Simulation summary

[DFT-HSE06] PbSnTe2 (R-3m, rhombohedral), (11-20) face, t_film = 4.5 Å: calculated band gap Eg = 1.33 eV
[DFT (LDA)] hafnium(IV) sulfide, atomically thin sheet: ionization potential = 7.06 eV
[r²SCAN+rVV10] tungsten(IV) telluride, scandium dopant on a tungsten site in a sheet, site fraction 1/12 (remark: doubtful): conduction band minimum below the vacuum level = 4.57 eV
[PET-OMat-S (machine-learned potential)] PdNiGeSi (Pmn21, orthorhombic): frequency of the lowest Γ-point optical mode (negative values denote imaginary frequencies) = 93.14 1/cm
[DFT (LDA)] ordered MoS1.5Se0.5 (Pm, monoclinic), atomically thin sheet, 1L: calculated band gap Eg = 1.61 eV; vs experiment: MoS1.5Se0.5 (alloy, P63/mmc): optical gap = 1.79 eV (1 layer, photoluminescence)
[DFT (LDA)] Li3GaAl2O6 (C2/m, monoclinic), lead dopant on an aluminum site, site fraction 1/6 (remark: doubtful: the moment doesn't fit the electron count, so bands are partly filled on this k-mesh): M_tot per cell = 0.804 Bohr magnetons, max. atomic spin moment ms = 0.199 Bohr magnetons
[MACE-MPA-0 (machine-learned potential)] Ti2NbMoN4 (P-3m1, trigonal), antimony dopant on a molybdenum site, site fraction 1/4: ΔE_sub = 4.41 eV
[DFT-HSE06] Hf2TiVO8 (P1, triclinic): calculated HOMO-LUMO energy gap ΔEHL = 2.733 eV, max. atomic spin moment ms = 0.748 Bohr magnetons
[MS2] LiAgCl2 (P4/mmm, tetragonal), (110) face, t_film = 13.3 Å: ionization potential = 4.85 eV
[DFT-PBE] orthorhombic caesium lead bromide (Pnma, orthorhombic), (010) face, t_film = 9.3 Å: surface formation energy = 0.13 J/m²
[LAK] ordered PtGe0.5Si0.5 (Pmc21, orthorhombic) (remark: doubtful: it includes the strain energy of another functional's geometry): formation energy from the elements = -0.48 eV/atom
[DFT-PBEsol] Ge2N2O (Cmc21, orthorhombic): calculated band gap Eg = 2.66 eV